First-principles data

| Compound | Symmetry | Case | experimental value | Theory | Remark | Result |
|---|---|---|---|---|---|---|
| cubic MgAgZn<sub>2</sub> | Fm-3m | - | - | DFT (PBEsol) | - | density of states within about 0.2 eV of the Fermi level 0.240 states/eV per atom; mean Fermi velocity 12.68 10⁵ m/s |
| MnO2 | Fm-3m | - | MnO2 (rutile, P42/mnm): ordered moment = 2.34 μB (for Mn, neutron scattering) | r2SCAN meta-GGA | - | density of states within about 0.2 eV of the Fermi level 0.299 states/eV per atom; mean Fermi velocity 3.458 10⁵ m/s; spin polarisation near the Fermi level 100 %; largest spin moment on one atom 3.425 μB |
| monoclinic WMo<sub>7</sub> | P2/m | (100)-plane biaxial strain: +2.4%, cell clamped out of plane | - | DFT (PBE) | - | density of states within about 0.2 eV of the Fermi level 0.629 states/eV per atom |
| tetragonal Fe<sub>2</sub>Pt<sub>3</sub>Ni<sub>3</sub> | P-4m2 | - | - | LDA (VWN) | - | density of states within about 0.2 eV of the Fermi level 0.964 states/eV per atom; spin polarisation near the Fermi level -54.69 %; largest spin moment on one atom 2.951 μB |
| MnOsPtGa | F-43m | - | - | DFT (PBE) | not the ground state | density of states within about 0.2 eV of the Fermi level 0.625 states/eV per atom; mean Fermi velocity 2.518 10⁵ m/s; spin polarisation near the Fermi level 84.26 %; largest spin moment on one atom 3.406 μB |
| orthorhombic TiW<sub>2</sub>NbSi<sub>4</sub> | Pmm2 | ε_[100] = +1.6%, uniaxial | - | DFT (PBE) | - | density of states within about 0.2 eV of the Fermi level 0.489 states/eV per atom; energy relative to the unstrained cell 1.492 meV/atom; uniaxial stress, positive in tension 1.961 GPa |
| L21-Ni<sub>2</sub>TiAl | - | - | - | DFT (PBEsol) | - | density of states within about 0.2 eV of the Fermi level 0.854 states/eV per atom; mean Fermi velocity 2.891 10⁵ m/s |
| rhombohedral SnSi<sub>3</sub>Ge<sub>4</sub> | R3m | (0001)-plane biaxial strain: -2.25%, cell clamped out of plane | - | r2SCAN meta-GGA | - | density of states within about 0.2 eV of the Fermi level 0.058 states/eV per atom |
| FeVO4 | Cmmm | - | FeVO4 (P-1): ordered moment = 4.51 μB (for Fe, the largest of three sites, along the ellipse's major axis, at 2 K, by neutron diffraction) | PBEsol+U | - | density of states within about 0.2 eV of the Fermi level 0.088 states/eV per atom; spin polarisation near the Fermi level 68.24 %; largest spin moment on one atom 4.096 μB |
| tetragonal LuIn<sub>2</sub>Al | P4/mmm | - | - | LDA (VWN) | doubtful: the k-mesh, or the interpolation on it, may be too coarse | density of states within about 0.2 eV of the Fermi level 0.458 states/eV per atom; mean Fermi velocity 6.436 10⁵ m/s |
| trigonal InB<sub>3</sub>N<sub>3</sub>P | P3m1 | - | - | DFT-LDA | - | density of states within about 0.2 eV of the Fermi level 0.270 states/eV per atom |
| cubic Te | Pm-3m | biaxially strained by +1.5% in the (110) plane | - | DFT (PBE) | - | density of states within about 0.2 eV of the Fermi level 0.597 states/eV per atom; energy relative to the unstrained cell 3.286 meV/atom; mean in-plane stress, positive in tension 0.822 GPa |
| orthorhombic NbOS | Cmmm | at 6 GPa | - | DFT (PBE) | - | density of states within about 0.2 eV of the Fermi level 0.511 states/eV per atom |
| tetragonal Ca<sub>2</sub>RuNbO<sub>6</sub> | I4/m | constrained to the Sr<sub>2</sub>RuNbO<sub>6</sub> lattice | - | DFT-LDA | - | density of states within about 0.2 eV of the Fermi level 0.422 states/eV per atom; spin polarisation near the Fermi level -78.78 %; largest spin moment on one atom 0.777 μB |
| hexagonal MnNi<sub>3</sub>B<sub>2</sub>C<sub>2</sub> | P-6m2 | - | - | DFT (PBE) | - | density of states within about 0.2 eV of the Fermi level 0.562 states/eV per atom; spin polarisation near the Fermi level 17.87 % |
| tetragonal LuNi<sub>2</sub>B<sub>2</sub>C | I4/mmm | biaxially strained by +1% in the (110) plane | - | DFT (PBE) | - | density of states within about 0.2 eV of the Fermi level 0.503 states/eV per atom; energy relative to the unstrained cell 2.558 meV/atom; mean in-plane stress, positive in tension 3.872 GPa |